Computed values

When the silver diphosphide(001) surface (P2_1/c) (t_film = 10.9 Å) is calculated with r²SCAN+D4 (remark: doubtful: it includes the strain energy of another functional's geometry), the surface formation energy is 1.2 J m⁻².
We ran DFT (PBE) on the 15R-zinc sulphide(11-20) surface (t_film = 3.8 Å) and found that its electron affinity (EA) is 3.2 eV. In the lab, ZnS (phase not stated) shows an electron affinity of 3.9 eV (300 K).
We ran PET-OMAD-S (machine-learned potential) on Au2CuSn3 (R-3c) and found that its bulk modulus K is 85 GPa.
We ran r2SCAN meta-GGA on N substituting for O (site 3 of 4) in ZnSiO3 (Imm2) (1 in 30) and found that its a is 2.735 angstrom, its unit cell dimension b is 10.90 angstrom, its cell length c is 5.863 angstrom, its mean dopant-site bond length (CN = 4) is 1.962 angstrom and its per-atom volume change ΔV/V_0 is 0.392 %.
When B at the Si position in beta-silicon nitride (P6_3/m) (1 of 12 replaced) is calculated with DFT (PBE) (remark: doubtful: the moment doesn't fit the electron count, so bands are partly filled on this k-mesh), the cell spin magnetic moment is 0.778 μ_B and the largest atomic spin magnetic moment is 0.166 μ_B.
When the (100) surface of Ga2AlAs3 (Imm2) (10.2 Å film) is calculated with DFT (PBE), the ionization potential (IP) is 5.1 eV.
We ran DFT-LDA on a neutral vacant Al site (next to 8 Al and 3 Ni) in Ni2Al5 (P6_3/mmc) (28-atom simulation cell) and found that its density of states within about 0.4 eV of the Fermi energy is 0.333 states/eV per atom.
When a neutral vacant Ca site in cesium calcium bromide (P6_3/mmc) (30-atom simulation cell) is calculated with DFT (PBEsol) (remark: doubtful: the cell's symmetry or starting geometry may have kept it from a lower structure), the largest atomic spin magnetic moment is 0.190 μ_B.
We ran MACE-MPA-0 (machine-learned potential) on NaYBi (I4/mmm) and found that its frequency of the lowest Γ-point optical mode (negative values denote imaginary frequencies) is 44.91 1/cm.
We ran vdW-DF2 on a 2D sheet of δ-gallium selenide (P6_3mc) (4-layer) (remark: doubtful) and found that its ionization potential (IP) is 5.4 eV. As measured, GaSe (P-6m2) has an ionisation energy of 5.4 eV (ultraviolet photoemission in ultrahigh vacuum).
We ran DFT-LDA on Fe at the Al position in AlGaP2 (P-4m2) (25% Fe-doped) and found that its a is 3.786 angstrom, its cell length c is 5.342 angstrom, its mean dopant-site bond length (CN = 4) is 2.158 angstrom and its per-atom volume change ΔV/V_0 is -3.500 %.
When the (110) surface of InBi (F-43m) (4.8 Å film) is calculated with r2SCAN meta-GGA, the ionization potential (IP) is 4.6 eV.
When Hf substituting for Ti in TiWC (P3m1) (1 in 9) is calculated with PET-OMat-S (machine-learned potential), the substitution energy is 0.3 eV.
When a neutral Bi vacancy in Bi2O2Se (I4/mmm) (25-atom cell, from the pure elements) is calculated with DFT-LDA (remark: doubtful: it includes the strain energy of another functional's geometry), the energy of formation is 5.2 eV.
When the B20 manganese monosilicide(001) surface (P2_13) (t_film = 4.5 Å) is calculated with DFT (PBEsol), the net magnetic moment μ is 1.1 μB per atom.
When the Zintl phase sodium thallide(001) surface (t_film = 5.6 Å) is calculated with DFT (PBEsol), the work function φ is 2.9 eV.